Computed values

The (110) surface of C1b NiMnSb (film thickness 6.2 Å) was studied in DFT (PBEsol), where its surface energy per unit area equals 1.44 J m-2. WMoTe4 (space group Cm) was studied in PBE+D3(BJ), where its volume per atom equals 24.2 Å3/atom. The (001) surface of ReSTe (space group F-43m) (film thickness 10.2 Å) was studied in SCAN (remark: doubtful: it includes the strain energy of another functional's geometry), where its surface energy per unit area equals 0.61 J m-2. The (111) surface of bcc potassium metal (film thickness 13.6 Å) was studied in DFT (PBE), where its electron work function equals 2.19 eV. When K (Im-3m) is measured, the work function is 2.3 eV.